DFT results

compound, symmetry, method, result, experimental value
MoO8Pb2W, I-4, PBEsol, mass density 7.710 g/cc; average nearest-neighbor distance ⟨dNN⟩ 1.923 Å; lattice constant a 5.447 Å; c lattice constant 11.94 Å; average nearest-neighbor distance around W (CN = 4) 1.800 Å; average nearest-neighbor distance around Mo (CN = 4) 1.781 Å, "PbMo0.5W0.5O4 (alloy, tungstenian wulfenite (chillagite), I41/a): density = 7.5 g/cm³ (single crystal, natural mineral, specific gravity, W:Mo about 1:1)"
hexagonal diamond (C), -, PBEsol, "mass density 3.537 g/cc; average nearest-neighbor distance ⟨dNN⟩ 1.536 Å; lattice constant a 2.501 Å; c lattice constant 4.164 Å; ⟨dNN⟩ (C site, 4-fold coordination) 1.542 Å", "a = 2.518, c = 4.183 Å (polycrystal, XRD Rietveld refinement); C (pyrolytic carbon): density = 2.21 g/cm³"